PBE run on Li3Pb (Fm-3m) finished: formation energy = -0.33 eV/atom
PBEsol+DMFT at 600 K, paramagnetic run on Ba₂RhO₄ (I4/mmm), double counting: following, kelvin: 600 finished: paramagnet's gap by DMFT = 0.0 eV, mass enhancement by DMFT = 1.6, electronic heat capacity coefficient γ by DMFT, per formula unit = 19.6 mJ/(mol K²), paramagnet's largest lasting local moment along one axis by DMFT = 0.4 μB, largest instantaneous local moment along one axis by DMFT = 1.37 μB
PBE run on Y₂HgO₄ (Fd3̄m) finished: volume = 16.2 Å³/atom
r²SCAN run on NaRh₆Zn₄Sn (I4/mmm) finished: energy above competing phases = 71 meV/atom, states at Fermi level = 0.45 per eV per atom
PBE force theorem, mean field run on LiNi₇ (Fm3̄m), transition: Curie finished: mean-field Curie temperature by the force theorem = 358 K
HSE06 run on KSbP₂S₆ (P2₁) finished: calculated least direct gap = 3.11 eV [lab value: band gap 2.9 eV (powder, 295 K, UV-vis diffuse reflectance)]
r²SCAN run on GdNbReB₆ (Pmma) finished: density = 9.19 g/cm³, cohesive energy = 6.79 eV/atom, states at Fermi level = 0.22 per eV per atom
r²SCAN+U run on Fe3(PO4)2 (P21/c) finished: calculated least direct gap = 3.04 eV
r²SCAN run on Na₂SrCo(PO₄)₂ (P2₁/c) (remark: the magnetic order is undecided) finished: largest atomic moment = 2.60 μB, magnetisation = 0.00 T, lead of parallel spins over the best other order = -2 meV per magnetic atom
r²SCAN0 run on CsBaCl3 (Pm-3m) finished: magnetic moment = 0.00 μB/atom
r²SCAN+U run on SrMnCl₄ (I4₁/a) finished: volume = 26.4 Å³/atom
r²SCAN run on CaAl2O4 (Fd-3m) finished: bulk modulus = 178 GPa